Task: estimate the r²SCAN result for CsFe4O5F (C2/m).
Answer: largest atomic spin magnetic moment 3.850 Bohr magnetons

Q: What does r²SCAN give for tetragonal cesium potassium manganese fluoride (CsK3Mn2F12) (P-4m2)?
A: The largest atomic spin magnetic moment is 2.820 Bohr magnetons.

Task: estimate the vdW-DF-cx result for rhombohedral bismuth iron aluminum oxide (Bi2FeAlO6) (R3) (+1% biaxial strain in the (0001) plane) (remark: not the ground state).
Answer: largest atomic spin magnetic moment 3.942 Bohr magnetons

When NiCl2 (R-3m) at ambient pressure is measured, the ordered moment is 2.11 μB (for Ni).
Task: estimate the GGA-PBEsol result for CdCl2-type NiCl2 (R-3m) (at 3 GPa).
Answer: largest atomic spin magnetic moment 1.440 Bohr magnetons